Q: What does PBEsol give for a (11-20) film of MgZnSe2 (about 8 Å thick ({110} on the underlying cubic axes), with Te for the outermost Se)?
A: The calculated band gap is 2.16 eV.

Q: What does HSE06@PBE give for ordered AlP$_{0.75}$As$_{0.25}$ (Cm)?
A: The calculated band gap is 2.16 eV.

Task: estimate the HSE06@PBE result for the (100) surface of InGaSeTe (C2) (8.4-Å-thick slab).
Answer: calculated band gap 1.34 eV

Q: What does HSE06@PBE give for the (110) surface of zinc-blende CdTe (11.4-Å-thick slab)?
A: The calculated band gap is 2.04 eV.
Experimentally, bulk CdTe (F-43m) has a band gap of 1.56 eV (bulk).

Q: What does HSE06+D3(BJ) give for ordered Cd$_{0.25}$Zn$_{0.75}$O (Pm)?
A: The calculated band gap is 1.85 eV.
As measured, Cd0.25Zn0.75O (alloy, P63mc) has a band gap of 2.46 eV (film, near-band-edge luminescence).

Q: What does LDA give for hcp Cu (P63/mmc)?
A: The calculated band gap is 0.00 eV.
Measurements on Cu (phase not stated) find a band gap of 0 eV (a metal, no gap).

Task: estimate the HSE06@PBE result for the (010) surface of MgZn$_{2}$S$_{3}$ (magnesium zinc sulfide) (Cm) (17.2-Å-thick slab).
Answer: calculated band gap 3.86 eV

Task: estimate the MS2 result for BaMoAs2O8 (C2/m).
Answer: calculated band gap 0.49 eV

Q: What does r²SCAN+D4 give for the (110) surface of Li-In compound LiIn (Pm-3m) (14.2-Å-thick slab)?
A: The calculated band gap is 0.00 eV.

Task: estimate the PBEsol result for an isolated sheet of Zr$_{2}$Sn$_{2}$Se$_{5}$S$_{3}$.
Answer: calculated band gap 0.00 eV

Task: estimate the HSE06@PBE result for an isolated sheet of ZnSnI$_{5}$Br.
Answer: calculated band gap 1.72 eV

Task: estimate the LAK result for a slab model of the (010) surface of InAl$_{2}$P$_{3}$ (indium aluminum phosphide) (≈12-Å-thick layer, film plane {110} in the underlying cubic frame, outermost P exchanged for Sb).
Answer: calculated band gap 0.72 eV